Computed values

Within r2SCAN, Mo2ReO6 (P42/mnm) (no spin) is found to have a theoretical density of 8.09 g/cm^3, a cohesive energy of the solid of 5.86 eV per atom and an electronic density of states at the Fermi level N(E_F) of 0.259 per eV per atom.

Within PBE, TbZr3NbGa3 (#12) is found to have an average volume per atom of 20.2 Å^3/atom.

Within r2SCAN+U, Rb2Mn2O3(TeO3)2 (#160) is found to have a calculated band gap E_g of 2.18 eV.

Within r2SCAN, LiAg2F4 (#15) is found to have a theoretical density of 5.12 g/cm^3, an E_compound − E_competing phases of 31 meV/atom, a cohesive energy of the solid of 3.33 eV per atom and an electronic density of states at the Fermi level N(E_F) of 0.19 per eV per atom.

BaPbF4 (#129) was studied in HSE06, where its calculated band gap E_g equals 5.27 eV.

Within r2SCAN, NaSc2TaC2 (#194) is found to have a largest site-resolved magnetic moment of 0.08 Bohr magnetons, a magnetization of 0.07 T, a magnitude of the spin polarization at the Fermi level of 27 % and a FM stabilisation energy against the most favourable competing order of 2 meV per magnetic atom.

As measured, BiB3O6 (C2) has a band gap of 4.55 eV (single crystal) and a density of 5.033 g/cm³ (α, single crystal). Within HSEsol, α-BiB3O6 is found to have a calculated lowest direct bandgap of 5.83 eV, a calculated SOC-corrected band gap of 4.98 eV, a theoretical density of 4.95 g/cm^3 and an E_compound − E_competing phases of 36 meV/atom.

Within r2SCAN+U, NaMo2O4 (#2) is found to have a largest site-resolved magnetic moment of 1.77 Bohr magnetons and a magnetization of 0.12 T.

vacancy-ordered double perovskite Cs2SnBr6 (Fm-3m) was studied in r2SCAN+rVV10, where its average volume per atom equals 34.8 Å^3/atom.

KLuZnSe3 (#63) was studied in r2SCAN+rVV10, where its formation energy per atom equals -1.59 eV per atom.

Within HSEsol, LuYCl3 (#12) is found to have a calculated band gap E_g of 1.28 eV.

Li6CuFe2O10 (#12) was studied in r2SCAN+U, where its formation energy per atom equals -1.55 eV per atom.